DFT results

## monoclinic MoO3 in Pc, No. 7
r2SCAN+U results
ΔEf: -1.88 eV/atom
observed: MoO3 (Pnma): formation enthalpy = -744.5 kJ/mol (powder, combustion calorimetry)

## Zr2SnO6 in P42/mnm
HSE06 results
ΔEf: -2.90 eV/atom

## orthorhombic Zr5Ge4 in Pnma, No. 62
r2SCAN results
ΔEf: -0.92 eV/atom

## monoclinic Ti8N7 in C2/m, No. 12
r2SCAN results
ΔEf: -1.88 eV/atom